Simulation summary

crystal; space group; experiment; method; result
CoNb2P6O21; #14; -; PET-OMat corrected by r2SCAN+U, by classical dynamics at 300 K; αL(300 K) from MD with a DFT-corrected MLIP 11.4 ppm/°C
B3 magnesium selenide; -; MgSe (Fm-3m): bulk modulus = 62.8 GPa (powder, energy-dispersive X-ray diffraction under pressure); the RPA on the bulk modulus (on r2SCAN's orbitals); bulk modulus in the random-phase approximation 51.4 GPa